DFT results

| Formula | Symmetry | Case | Functional | Remark | Result | lab value |
|---|---|---|---|---|---|---|
| WMoSe4 | - | sheet, +3.6% uniaxial strain in its plane, at right angles to a shortest lattice vector, other dimensions held | DFT (PBEsol) | - | ionization energy 5.33 eV | - |
| AlB3N3P | Pmm2 | - | revPBE+D3(BJ) | - | density of states within about 0.2 eV of the Fermi level 0.193 states/eV per atom | - |
| Mn2GaAlPb2 | P4mm | - | SCAN | - | density of states within about 0.2 eV of the Fermi level 0.439 states/eV per atom; spin polarisation near the Fermi level -34.59 %; largest spin moment on one atom 3.736 μB | - |
| MgCdCuO3 | P3m1 | - | DFT (PBEsol) | - | density 5.290 g/cm³; mean distance to the nearest neighbour 2.013 Å; lattice constant a 3.340 Å; lattice constant c 16.13 Å; mean distance from the Cu site to its 4 nearest neighbours 1.976 Å | - |
| Zr3N2 | R-3c | ε_biax = -1.5% in the (10-10) plane, all other strains zero | SevenNet-l3i5 (machine-learned potential) | - | energy relative to the unstrained cell 9.043 meV/atom; mean in-plane stress, positive in tension -6.783 GPa | - |
| B2 RbI | - | - | B3LYP | - | calculated smallest direct gap 4.973 eV | RbI (rocksalt, Fm-3m): band gap = 6.1 eV |
| LiInTe2 | P3m1 | under biaxial strain of +1.5% in the (0001) plane | DFT (PBEsol) | - | lowest optical phonon at the zone centre (negative if imaginary) 33.89 cm⁻¹ | - |
| Gd3Zn6Ga2 | I4mm | - | PBE+U | - | volume 19.5 Å³/atom | - |
| InCr2FeO4I4 | - | free-standing 2D crystal | DFT (PBE) | not the ground state | largest spin moment on one atom 3.580 μB | - |
| metacinnabar (HgS) | - | - | revPBE | - | volume 27.8 Å³/atom | volume = 25.05 Å³/atom (diffraction) |
| ReMoS4 | P-6m2 | - | PBE+D3(BJ) | - | energy of formation -0.70 eV/atom | - |
| InPbS2 | P4/mmm | - | DFT (PBEsol) | - | volume 23.9 Å³/atom | - |
| BaCaTi2O6 | P4/mmm | +5.4% shear strain between [110] and [001] | DFT (PBE) | - | energy relative to the unstrained cell 9.055 meV/atom; shear stress 4.837 GPa | - |
| CoNiGe | P3m1 | lattice parameters set to PdNiGe values | DFT (PBE) | - | net moment 0.32 μB/atom | - |
| K2LiAs | P63/mmc | - | PET-MAD-S 1.6 (machine-learned potential) | - | elastic constant C44 13.91 GPa | - |
| NiCu4 | R-3m | - | PET-OMat-S (machine-learned potential) | - | energy of formation 0.00 eV/atom | - |
| Al4GeO8 | C2/m | - | r2SCAN meta-GGA | - | density 3.989 g/cm³; mean distance to the nearest neighbour 1.794 Å; lattice constant a 11.71 Å; lattice constant b 2.913 Å; lattice constant c 9.145 Å; β of the conventional cell 124.6 ° | Al4GeO8 (phase not stated): density = 3.63 g/cm³ |
| Ga8Te2Se5S | P3m1 | -1.5% [11-20] uniaxial strain | HSE06@PBE | - | calculated band gap 0.92 eV | - |
| W2CrN3 | P-6m2 | on the lattice of W2MoN3 | DFT (PBE) | - | density of states within about 0.2 eV of the Fermi level 0.595 states/eV per atom; spin polarisation near the Fermi level 59.59 %; largest spin moment on one atom 2.135 μB; Drude plasma energy (mean over directions) 2.947 eV; Drude plasma energy (in the basal plane) 3.239 eV; resistivity times mean free path, ρλ (mean over directions) 16.89 10⁻¹⁶ Ω m² | - |
| CoAg3 | R-3m | - | DFT (PBE) | - | net moment 0.44 μB/atom | - |
| Rb2MoHgF6 | Fm-3m | - | DFT (PBEsol) | - | lattice constant a 9.595 Å; density 4.372 g/cm³; mean distance to the nearest neighbour 2.337 Å | - |
| Mg2TiGeO6 | R3 | under biaxial strain of +1.5% in the (0001) plane | DFT (PBEsol) | - | lattice constant a 5.092 Å; lattice constant c 13.63 Å; density 4.316 g/cm³; mean distance to the nearest neighbour 1.917 Å; shortest distance from Ge to its first shell of neighbours 1.866 Å; longest distance from Ge to its first shell of neighbours 2.002 Å | - |
| Fe2PtNi | Pmm2 | - | PET-OMat-S (machine-learned potential) | - | lowest optical phonon at the zone centre (negative if imaginary) 102.7 cm⁻¹ | - |
| NiS | Fm-3m | - | DFT (PBEsol) | - | volume 12.6 Å³/atom | NiS (R3m): volume = 13.96 Å³/atom (diffraction) |